Computed values

ordered PbS$_{0.25}$Se$_{0.5}$Te$_{0.25}$ (#10), -0.8% biaxial strain in the (001) plane; optB88-vdW; energy relative to the unstrained structure 0.837 meV/atom; half-trace of the in-plane stress tensor (compression negative) -0.552 GPa
LaPtAlSi$_{2}$ (#107); BLYP; near-Fermi-level density of states (DOS, window half-width ≈ 0.2 eV) 0.401 states/eV per atom
Ag$_{5}$Pb (#155); LDA (VWN); near-Fermi-level density of states (DOS, window half-width ≈ 0.2 eV) 0.271 states/eV per atom
rock-salt GaTe (#225), +1.5% biaxial strain in the (001) plane; PET-MAD-S 1.6 (machine-learned potential); atomic volume 25.7 Å3/atom [experimental value: unstrained GaTe (C2/m): volume = 29.94 Å³/atom (diffraction)]
ZrWV$_{4}$ (#216); PBEsol+DMFT; highest long-lived on-site d-electron moment in the paramagnetic (PM) phase 0.231 Bohr magnetons; highest instantaneous on-site magnetic moment of the d electrons 1.885 Bohr magnetons; ratio of the quasiparticle effective mass to the band mass 1.196
Ag3AsS4 (Pmn21); r2SCANh+SOC; atomic volume 22.6 Å3/atom [experimental value: volume = 22.33 Å³/atom (diffraction)]
wolframite-type ScNbO$_{4}$ (#13), +2% uniaxial strain along [001]; DFT-PBEsol; calculated lowest direct band-gap energy E$_{dir}$ 3.498 eV [experimental value: unstrained ScNbO4 (monoclinic wolframite-type, P2/c): band gap = 4.8 eV (powder, UV-vis diffuse reflectance)]
K$_{3}$Zn$_{2}$F$_{7}$ (#139), +2.4% biaxial strain in the (100) plane, other dimensions held; DFT-PBEsol; lowest ω$_{opt}$(Γ) (< 0 if imaginary) 61.36 cm^-1; mean electronic dielectric constant ε$_{∞}$ 2.267; polarization-averaged long-wavelength refractive index 1.506
ordered In$_{0.4}$Ga$_{0.4}$Al$_{0.2}$Sb (#160); hybrid DFT (HSE06); atomic volume 31.4 Å3/atom
PbSn2Te3 (Immm); DFT-PBEsol; lowest ω$_{opt}$(Γ) (< 0 if imaginary) 27.22 cm^-1
Sr$_{2}$CaMg$_{3}$ (#123); DFT-PBEsol; out-of-plane (c-axis) ρλ product 15.01 10⁻¹⁶ Ω m²
B1 AlN, +2.4% biaxial strain in the (001) plane; hybrid DFT (HSE06); calculated lowest direct band-gap energy E$_{dir}$ 6.686 eV [experimental value: AlN (F-43m): smallest direct gap = 5.93 eV (film, spectroscopic ellipsometry)]
dolomite CaMgC$_{2}$O$_{6}$, +0.5% uniaxial strain along [0001]; DFT (r2SCAN); length of lattice vector a 4.812 Å; cell length c 15.98 Å; ρ 2.867 g/cm³; mean nearest-neighbour distance 1.478 Å; shortest O–neighbor distance in the first coordination shell 1.290 Å; distance from O to its farthest first-shell neighbor 1.290 Å [experimental value: unstrained CaMgC2O6 (dolomite, R-3): a = 4.84, c = 15.95 Å, density = 2.85 g/cm³ (298 K)]
Cu3Ag3O2 (P1); MS-B86bl; near-Fermi-level density of states (DOS, window half-width ≈ 0.4 eV) 0.290 states/eV per atom
rock-salt TiC (Fm-3m), +1.5% uniaxial strain along [001]; TM; out-of-plane (c-axis) ρλ product 22.22 10⁻¹⁶ Ω m²; energy relative to the unstrained structure 3.146 meV/atom; tension-positive uniaxial stress 7.136 GPa
ordered Al$_{0.5}$Ga$_{1.5}$Se$_{3}$ (#1); DFT (r2SCAN) (remark: without LO-TO splitting); top zone-centre optical mode 401 cm^-1
ordered K$_{0.5}$Na$_{0.5}$NbO$_{3}$ (#160); DFT (r2SCAN) (remark: without LO-TO splitting); top zone-centre optical mode 924 cm^-1
L11 PtCu; DFT (r2SCAN); length of lattice vector a 2.723 Å; cell length c 12.73 Å; ρ 15.77 g/cm³; mean nearest-neighbour distance 2.640 Å [experimental value: a = 2.7, c = 12.9 Å (L1_1 (rhombohedral, ordered)); PtCu (rhombohedral mineral, R-3m): density = 15.63 g/cm³ (calculated from X-ray cell)]
Mg$_{4}$Zn$_{2}$GeO$_{8}$ (#139); DFT (r2SCAN); total (electronic + ionic) dielectric constant 10.9
SrIr2O6 (P-31m); DFT-PBEsol (remark: doubtful); atomic volume 13.9 Å3/atom
B$_{2}$NP (#122), -3.6% biaxial strain in the (001) plane; hybrid DFT (HSE06); calculated lowest direct band-gap energy E$_{dir}$ 3.873 eV
InGa$_{3}$Al$_{2}$Sb$_{6}$ (#8); r2SCAN+SOC (remark: doubtful: it includes the strain energy of another functional's geometry); ΔE$_{f}$ -0.23 eV/atom
GeSn3O8 (C2/m); hybrid DFT (HSE06); calculated E$_{gap}$ 2.82 eV
Nb5Mo3 (P4/mmm), -1% biaxial strain in the (100) plane; HISS; atomic volume 16.6 Å3/atom